Simulation summary

formula  symmetry  case  measured  functional  remark  result
CaHfNa2Te4  P2/m, no. 10  ε_biax = -2.4% in the (001) plane  -  PET-OMAD-S (machine-learned potential)  -  wavenumber of the lowest-lying optical phonon at the Brillouin zone centre (negative if imaginary) 45.11 1/cm
Nb2Ni  Fmmm, no. 69  -  -  HSE06  -  transverse wave speed cT in a polycrystalline solid 2.751 km s⁻¹; elastic-constant Debye temperature TD 371.4 K
Al4CuPtZr2  Amm2, no. 38  -  -  optB86b-vdW  -  average DOS within approximately ±0.2 eV of the Fermi level 0.554 states/eV per atom
As2In7P2Sb3  R3m, no. 160  +1.2% strain applied along the [0001] axis  -  HSE06  -  atomic volume 30.6 Å3/atom
MgYAu2  Fm-3m  -  -  SCAN  -  enthalpy of formation -1.00 eV/atom
Cd2SeTe  P-4m2, no. 115  -  -  HSE06  -  computed band gap 1.34 eV
Ga2OY4  I4/mmm, no. 139  -  -  PBEsol  -  enthalpy of formation -1.24 eV/atom
AlGaN3Sc  P3m1, no. 156  +1% strain applied along the [1-100] axis  -  OFR2  -  strain energy Es 1.085 meV per atom; stress along the uniaxial loading direction (positive for tension) 3.677 GPa
AuK5O2S  P4/mmm, no. 123  -  -  HSE03+SOC  -  elastic constant C13 15.43 GPa; elastic constant C33 72.19 GPa; elastic constant C44 7.94 GPa; Hill-averaged Poisson ratio 0.299; polycrystalline longitudinal elastic wave velocity vl 3.786 km s⁻¹; transverse wave speed cT in a polycrystalline solid 2.026 km s⁻¹
AlMgRh2  P4/mmm, no. 123  -  -  HSE06  -  computed band gap 0.00 eV
Cd2H2O3  P-3m1, no. 164  -  -  r²SCAN+D3(BJ)  -  enthalpy of formation -1.18 eV/atom
Ag4PdSr  P-6m2, no. 187  -  -  r²SCAN+SOC  -  atomic volume 20.8 Å3/atom
CrF6Sb  R-3, no. 148  -  -  PBEsol+DMFT  -  largest long-lived d-shell local moment in the paramagnetic state 2.949 μ_B; max. instantaneous d moment 3.034 μ_B
SrNb2O6  C2/m  -  SrNb2O6 (P21/c): volume = 13.18 Å³/atom (diffraction)  AM05  -  atomic volume 14.7 Å3/atom
moissanite-6H (CSi)  -  ε_biax = +0.5% in the (10-10) plane  unstrained CSi (6H, P63mc): a = 3.081, c = 15.17 Å (300 K), density = 3210 kg/m³, or 3.21 g/cm³ (300 K)  r2SCAN  -  cell parameter along the c axis 15.18 angstrom; density ρ 3.195 g/cc; mean nearest-neighbour (NN) spacing 1.887 angstrom; minimum distance from Si to its nearest neighbors 1.886 angstrom; longest Si–neighbour distance in the first coordination sphere 1.902 angstrom; strain along the (10-10) plane normal -0.150 %
IrRh2Ti3  P4/mmm, no. 123  -  -  PET-OMat-S (machine-learned potential)  -  elastic constant C44 60.79 GPa; Hill-averaged Poisson ratio 0.359; polycrystalline longitudinal elastic wave velocity vl 5.239 km s⁻¹; transverse wave speed cT in a polycrystalline solid 2.457 km s⁻¹; elastic-constant Debye temperature TD 333.8 K
La2PbSnO6  R-3  -  -  HSEsol  -  computed smallest valence-to-conduction band gap at the same k-point 3.921 eV
FeAlO4  P21/c  on the lattice of RuAlO4  -  r2SCAN  -  computed band gap 0.00 eV
GaAl4N2P3  I-4m2  +1.6% biaxial strain in the (001) plane  -  LDA  -  atomic volume 15.5 Å3/atom
MgNb2Si2  P4/mbm, no. 127  -  -  PBEsol  -  elastic constant C33 275.4 GPa; elastic constant C44 132.6 GPa; Hill-averaged Poisson ratio 0.251; polycrystalline longitudinal elastic wave velocity vl 7.036 km s⁻¹; transverse wave speed cT in a polycrystalline solid 4.058 km s⁻¹; elastic-constant Debye temperature TD 534.7 K
Ag2F5Sc  Immm, no. 71  -  -  r2SCAN  without LO-TO splitting  ω_max(Γ) 523 1/cm
MgZnZr4  P4/mmm, no. 123  -  -  LDA  doubtful: it relaxed to a cell whose proportions differ from the given one's by over 8%  atomic volume 20.1 Å3/atom
SrCuZn  P4/nmm  -  -  HSE06  -  computed band gap 0.00 eV
Al2In2P3Sb  R3m, no. 160  -  -  r2SCAN  -  atomic volume 25.2 Å3/atom
Hf3TiSe5Te3  P3m1  -  -  rVV10  without LO-TO splitting  ω_max(Γ) 260 1/cm
Co9Ta2Ti  P-3m1, no. 164  ε_biax = +1.5% in the (0001) plane  -  EAM (force field)  -  strain energy Es 6.119 meV per atom; average in-plane stress (σxx + σyy)/2 (tensile > 0) 5.091 GPa
SrAg2S2  I41/amd  -1% uniaxial strain along [110]  -  HSE06  -  strain averaged over the two transverse directions 0.287 %
Cu2InY  Fm-3m, no. 225  cell parameters taken from HfCu2In  -  r2SCAN  -  average DOS within approximately ±0.2 eV of the Fermi level 0.286 states/eV per atom; mean Fermi velocity ⟨vF⟩ 7.303 10⁵ m/s; polarization-averaged intraband plasma energy 5.131 eV; mean ρ0 × λ over crystal directions 14.23 10⁻¹⁶ Ω m²
Al2Ir5La  I4/mmm, no. 139  -  -  SG4  -  elastic constant C33 341.2 GPa; elastic constant C44 123.7 GPa; Hill-averaged Poisson ratio 0.278; polycrystalline longitudinal elastic wave velocity vl 4.898 km s⁻¹; transverse wave speed cT in a polycrystalline solid 2.715 km s⁻¹; elastic-constant Debye temperature TD 362.7 K
ScHfV2P2  I4mm  -  -  PET-OMAD-S (machine-learned potential)  without LO-TO splitting  ω_max(Γ) 365 1/cm
InBiS2  C2/m  -  -  PBEsol  -  enthalpy of formation -0.44 eV/atom
InScSr  P4/nmm, no. 129  -  -  PET-OMAD-S (machine-learned potential)  without LO-TO splitting  ω_max(Γ) 185 1/cm